Simulation summary

ilmenite LiNbO3 was studied in SCAN, where its theoretical smallest direct gap equals 4.438 eV. In the lab, LiNbO3 (R3c) shows a smallest direct gap of 4.3 eV (single crystal, 298 K, direct transition).
Within r²SCAN+SOC, ordered Ta0.5Nb0.5N in Pmm2, No. 25 is found to have a theoretical smallest direct gap of 0.695 eV.
Within HSE06 hybrid DFT, Al2O3 in R3m (on the lattice of Ga2O3) is found to have a theoretical smallest direct gap of 4.858 eV. Experimentally, unstrained Al2O3 (sapphire, R-3c) has a band gap of 9.25 eV.
rhombohedral InSe (+1.12% shear strain between [1-100] and [11-20]) was studied in DD-RSH-CAM, where its theoretical smallest direct gap equals 1.493 eV. In the lab, unstrained InSe (rhombohedral, R3m) shows a smallest direct gap of 1.35 eV.
Within HISS, GaNbO4 in Cmcm (on the lattice of LuNbO4) is found to have a theoretical smallest direct gap of 5.429 eV.
ordered LiBa0.5Ca0.5Sb in P-3m1, No. 164 was studied in HSE06 hybrid DFT, where its theoretical smallest direct gap equals 1.370 eV.
Within HSE06 hybrid DFT, GeSe2 in Pa-3, No. 205 (remark: doubtful) is found to have a theoretical smallest direct gap of 0.691 eV. Measurements on GeSe2 (P21/c) find a band gap of 2.5 eV (crystalline).
Within r²SCANh+SOC, Bi2Se3 in P2_1/m, No. 11 (-3% biaxial strain in the (100) plane) is found to have a theoretical smallest direct gap of 1.057 eV, an energy relative to the unstrained cell of 10.69 meV/atom and a mean in-plane stress, positive in tension of -1.738 GPa. As measured, Bi2Se3 (R-3m) has an optical gap of 0.3 eV (infrared transmission and reflection on cleaved flakes).
SrH2PbO2BrCl in Cm was studied in GW (G₀W₀@PBEsol), where its theoretical smallest direct gap equals 4.890 eV.
Within RS-DDH, Cu2SnCl6 in R3 (+3% biaxial strain in the (0001) plane) is found to have a theoretical smallest direct gap of 2.548 eV.
Within HSE06 hybrid DFT, ordered Rb0.5K0.5AuSe0.5S0.5 in Amm2, No. 38 (+1% biaxial strain in the (001) plane) is found to have a theoretical smallest direct gap of 3.103 eV.
Within HSE06 hybrid DFT, Cs2O in Fm-3m, No. 225 (on the lattice of Rb2O) is found to have a theoretical smallest direct gap of 3.022 eV. As measured, unstrained Cs2O (R-3m) has a smallest direct gap of 2.2 eV (powder, 4.2 K, optical absorption).
Within HSE06 hybrid DFT, ordered Ga0.4Sc0.4Al0.2N in R3m, No. 160 is found to have a theoretical smallest direct gap of 2.556 eV.
ordered AgMg0.5Hg0.5F3 in R3, No. 146 (on the lattice of Na2MgHgF6) was studied in DD-PBE0, where its theoretical smallest direct gap equals 4.995 eV.
Within HISS, Ba2CaMoO6 in C2/m is found to have a theoretical smallest direct gap of 4.333 eV.
Within DD-PBE0, BaCaHf2O6 in Imm2 is found to have a theoretical smallest direct gap of 6.303 eV.
C2BrNO in P-1, No. 2 was studied in DD-RSH-CAM, where its theoretical smallest direct gap equals 7.356 eV.
Within GW (G₀W₀@r²SCAN), ZnHfN2 in P3m1, No. 156 (+4.5% uniaxial strain along [0001], other dimensions held) is found to have a theoretical smallest direct gap of 3.055 eV.
AlSBr in P3m1, No. 156 was studied in DFT-LDA, where its theoretical smallest direct gap equals 3.601 eV.
Within GW (G₀W₀@HSE06), SnZnS2 in P6_3mc, No. 186 is found to have a theoretical smallest direct gap of 2.537 eV.
In2S3 in C2/m, No. 12 (+3% biaxial strain in the (001) plane) was studied in DFT-LDA, where its theoretical smallest direct gap equals 0.836 eV. Measurements on unstrained In2S3 (β, I41/amd) find a smallest direct gap of 2.03 eV (300 K, optical).
Within DFT (PBEsol), Al3BP3As in Pmm2, No. 25 (+1% biaxial strain in the (001) plane) is found to have a theoretical smallest direct gap of 0.573 eV.
Mg2ZnCd3Se3Te3 in Cm was studied in mTASK, where its theoretical smallest direct gap equals 2.529 eV.
TiS2 in R3m (on the lattice of TiSe2) was studied in HSE12, where its theoretical smallest direct gap equals 1.995 eV.